First-principles data

| Formula | Symmetry | Theory | Volume [Å^3/atom] | experimental value |
|---|---|---|---|---|
| NbMnLaSrO₆ | Pc, monoclinic | r2SCAN+U | 13.2 | - |
| AuAg₅F₄ | Cm, monoclinic | DFT (r2SCAN) | 16.2 | - |
| SrMn₃P₃O₁₂ | Imma, orthorhombic | r2SCAN+U | 12.5 | volume = 12.40 Å³/atom (296 K, diffraction) |
| Co₃Cr₄P₆O₂₄ | P1̄, triclinic | r2SCAN+U | 10.8 | volume = 10.71 Å³/atom (diffraction) |
| Ba3Dy4O9 | R32 | DFT (r2SCAN) | 17.0 | Ba3Dy4O9 (R3): volume = 17.13 Å³/atom (diffraction) |
| YNbO₈Te₂ | Cmce, orthorhombic | DFT (r2SCAN) | 14.0 | - |
| GaK₃O₃ | C2/m, monoclinic | DFT (r2SCAN) | 17.7 | - |
| PdS₂O₈ | C2/m, monoclinic | r2SCAN+rVV10 | 12.7 | - |
| MgAl2Se2S2 | R-3m | r2SCAN+rVV10 | 22.4 | - |
| IrBr3 | C2/m | r2SCAN+rVV10 | 26.2 | volume = 25.96 Å³/atom (diffraction) |
| ordered Mg₀.₅Hg₀.₅Se | P3m1, trigonal | r2SCAN+rVV10 | 27.5 | - |
| ordered In₁.₅Ga₀.₅O₃ | Cmc2₁, orthorhombic | DFT (r2SCAN) | 12.1 | - |